Calculated properties

Formula, Space group, Case, Theory, Remark, Result, expt.
rocksalt thallous iodide, -, "(001) face, thickness t = 10.7 Å", HSE, -, computed Eg (direct) 3.193 eV, bulk TlI (Cmcm): band gap 2.79 eV
NaInS2, R-3m, -, GGA-PBE, doubtful, electron band mass 0.41 m_e, -
Ge1 S2 Se2 Sn1, Pm, -, PET-OMat-S+D3(BJ) (machine-learned potential), -, wavenumber of the lowest-lying optical phonon at the Brillouin zone centre (negative if imaginary) 72.46 cm⁻¹, -
TiNbO4, Cmmm, "(100) surface, 6.6 Å film", GGA-PBEsol, -, work function φ 4.71 eV, -
Cl1 K4 P1, R-3m, "S atom occupying a P lattice site, 1 out of 4", GGA-PBEsol, -, electronic density of states near the Fermi level (within about 0.4 eV) 0.123 states/eV per atom, -
In1 K1 S2, R-3m, "neutral O interstitial, 28-atom simulation cell", GGA-PBE, -, computed widest DOS gap near the Fermi level EF 1.616 eV; computed electronic gap between occupied and empty levels 1.616 eV, -
dirubidium trisulfide, Cmc21, -, PET-OMAD-S (machine-learned potential), -, formation energy -0.83 eV per atom, -
Al1 Ga1 S3, P-1, "neutral Ga vacancy defect, 30-atom supercell, referenced to the pure elements", MACE-MPA-0 (machine-learned potential), -, energy of formation 3.49 eV, -
ZnSnSb2, I-42d, "(110) surface, 8.9 Å film", HSE03, -, computed Eg (direct) 0.999 eV, "bulk ZnSnSb2 (chalcopyrite, I-42d): band gap 0.4 eV (298 K)"
WHfMo2S5Se3, Pm, -, SevenNet-l3i5 (machine-learned potential), doubtful: it includes the strain energy of another functional's geometry, formation energy -0.85 eV per atom, -
Cr4O4BrCl3, -, sheet, HSEsol, -, computed band gap 3.19 eV, -
IrNiSi2, Pmm2, "(110) surface, 6.7 Å film", MACE-MPA-0 (machine-learned potential), -, surface energy σ 1.17 J m-2, -
rocksalt tin(II) selenide, Fm-3m, "(110) face, thickness t = 14.9 Å", GGA-PBEsol, -, work function φ 4.14 eV, SnSe (Pnma): work function 3.9 eV
S3 Se1 V1 W1, P3m1, "Cr atom occupying a vanadium lattice site, 1 out of 4", LDA, doubtful: it includes the strain energy of another functional's geometry, substitution energy E_sub 0.68 eV, -
Co1 Mo3 Ru6, P3m1, "Cr atom occupying a Mo lattice site (site 1 of 3), dopant: Cr, 16.7%", GGA-PBEsol, doubtful, electronic density of states near the Fermi level (within about 0.4 eV) 1.031 states/eV per atom; net spin magnetisation per cell 2.661 Bohr magnetons, -
Ag1 Cu7 O4, P2/m, "neutral interstitial Cu, 24-atom simulation cell", LDA, -, computed electronic gap between occupied and empty levels 0.000 eV, -
Bi1 Se1 Te1 Tl1, R3m, -, HSEsol, -, computed band gap 0.25 eV, -
high-pressure rhombohedral KO3Cl, -, -, r²SCAN, -, lattice parameter a 5.743 Å; unit-cell edge length c 8.507 Å; mass density 2.513 g/cm³; avg. NN distance rNN 1.769 Å; closest atom–atom distance 1.496 Å, KO3Cl (P21/m): density 2320 kg/m³ (298 K)
monoclinic NbTe2, C2/m, "(010) surface, 3.6 Å film", r²SCAN, doubtful: it includes the strain energy of another functional's geometry, surface energy σ 0.40 J m-2, -
Al1 Ga2 N3, Fmm2, "2D sheet, 1L nanosheet", PBEsol0, -, computed band gap 4.58 eV, "Al1 Ga2 N3 (alloy, P63mc): band gap 4.09 eV (film, photoluminescence peak)"
Ga4 S5 Se2 Te1 Tl4, Pm, -, GGA-PBEsol, -, mass density 6.538 g/cm³; avg. NN distance rNN 2.559 Å; lattice parameter a 7.877 Å; b lattice parameter 6.303 Å; unit-cell edge length c 7.890 Å; conventional-cell β 90.90 °, -
Mo1 O6 Sn1 Sr1, P312, "(11-20) face, thickness t = 5.3 Å", HSE06@PBE, -, computed band gap 3.47 eV, -
stannic oxide, P3121, "(0001) face, thickness t = 6.4 Å", GGA-PBE, -, CBM depth below vacuum 6.56 eV, "SnO2 (rutile, P42/mnm): electron affinity 4.5 eV (approximate, from conduction band minimum versus vacuum)"
vacancy-ordered double perovskite Cs2WCl6, Fm-3m, "(111) surface, 6.1 Å film", GGA-PBE, -, computed band gap 0.00 eV, -